## 39R-SiC [R3m], +0.75% uniaxial strain along [0001]
GFN1-xTB (tight binding) results
electron effective mass: 0.64 m0
lab value: unstrained SiC (phase not stated): electron mass = 0.6 m_e (mean value)

## CuAu-ordered GaAs$_{0.5}$P$_{0.5}$ [P$\bar{4}$m2, tetragonal], -4.5% biaxial strain in the (001) plane
WC results
electron effective mass: 0.32 m0

## Bi1 Na2 O6 Sb1 [R3, rhombohedral]
SCAN results
electron effective mass: 0.44 m0

## Ag1 As1 Au1 K4 Sb1 [Cm, monoclinic]
DFT (PBEsol) results
electron effective mass: 0.31 m0

## Al1 N3 Sc2 [Imm2, orthorhombic], on the lattice of In2AlN3
PW91 results
electron effective mass: 0.96 m0

## ordered Ge$_{1.5}$Si$_{1.5}$N$_{4}$ [P$\bar{6}$, hexagonal]
PBE+D3(BJ) results
electron effective mass: 0.37 m0

## IGZO [R3m, rhombohedral], +1.6% biaxial strain in the (0001) plane, other dimensions held
r2SCAN+rVV10 results
electron effective mass: 0.21 m0
lab value: unstrained InGaZnO4 (amorphous): electron mass = 0.34 m_e

## K2As4S7 [C2/c], on the lattice of K2Sb4S7
MS2 results
electron effective mass: 0.90 m0

## ordered Zn$_{2}$Sn$_{0.5}$Si$_{0.5}$O$_{4}$ [F$\bar{4}$3m, cubic]
revTPSS results
electron effective mass: 0.23 m0

## Cd2Ta2O7 [Fd-3m]
DFT (PBEsol) results
electron effective mass: 0.30 m0

## Ba2 Nb1 O6 Sc1 [P4/mmm, tetragonal], +3% uniaxial strain along [110], other dimensions held
DFT (PBEsol) results
remark: doubtful
electron effective mass: 0.44 m0

## lead titanium oxide [Pm$\bar{3}$m, cubic], on the lattice of PbZrO3
DFT (LDA) results
remark: doubtful
electron effective mass: 0.74 m0

## ordered Sn$_{0.5}$Ge$_{0.25}$Si$_{0.25}$O$_{2}$ [I$\bar{4}$, tetragonal], +1.5% biaxial strain in the (100) plane, other dimensions held
PBEsol+D3 results
electron effective mass: 0.18 m0

## Cl2 Nb1 S2 [C2/m, monoclinic], -0.8% uniaxial strain along [100]
PBE+D3(BJ) results
remark: doubtful
electron effective mass: 1.60 m0

## O6 Pb1 Sr1 Ti2 [P4/mmm, tetragonal]
revTPSS results
remark: doubtful
electron effective mass: 0.63 m0

## Ge1 O4 Zn3 [Cm, monoclinic]
r2SCAN+rVV10 results
electron effective mass: 0.19 m0

## beta-Y2Si2O7 [C2/m]
DFT (PBE) results
electron effective mass: 0.52 m0

## W3MoSe8 [Pmm2], +1.2% uniaxial strain along [010]
DFT (PBE) results
remark: doubtful
electron effective mass: 0.78 m0

## alpha-calcium hydride
PBE+D3(BJ) results
remark: doubtful: the result may have an error that comes from the set-up or the analysis
electron effective mass: 0.77 m0

## Al1 Cl2 Cr1 O2 [Pmm2, orthorhombic]
SCAN results
remark: doubtful
electron effective mass: 1.71 m0

## ordered Mg$_{0.5}$Zn$_{0.5}$WO$_{4}$ [P2, monoclinic], -2.4% uniaxial strain along [001]
DFT (PBE) results
electron effective mass: 1.48 m0

## half-Heusler ThPtSn
SCAN results
electron effective mass: 0.07 m0

## SnGeS3Se [P1]
DFT (LDA) results
electron effective mass: 0.25 m0

## Ge2SSe [P21/m], -1.6% uniaxial strain along [100]
GLLB-SC results
electron effective mass: 0.27 m0

## ordered In$_{0.5}$Ga$_{0.5}$P [Cm, monoclinic], at 1.5 GPa
DFT (r2SCAN) results
electron effective mass: 0.13 m0
lab value: In0.5Ga0.5P (alloy, F-43m): electron mass = 0.092 m_e (film, optically detected cyclotron resonance)

## Ta2S5 [Pbam]
DFT (PBE) results
electron effective mass: 0.39 m0

## Ag1 K5 Se3 [P$\bar{6}$2m, hexagonal]
DFT (PBEsol) results
electron effective mass: 0.26 m0

## Sr2GaTaO6 [I4/m], -0.5% biaxial strain in the (001) plane
mBJ results
electron effective mass: 1.68 m0

## SrSnMoO6 [P312]
DFT (PBEsol) results
electron effective mass: 0.69 m0

## ordered YGa$_{1.5}$Al$_{0.5}$N$_{3}$ [Cm, monoclinic]
WC results
electron effective mass: 0.28 m0

## In1 N1 O4 [P3$_{2}$21, trigonal]
DFT (PBE) results
electron effective mass: 0.33 m0

## ordered Ta$_{0.5}$Nb$_{0.5}$SbO$_{5}$ [Pm, monoclinic], -1.5% biaxial strain in the (100) plane
DFT (PBEsol) results
electron effective mass: 0.53 m0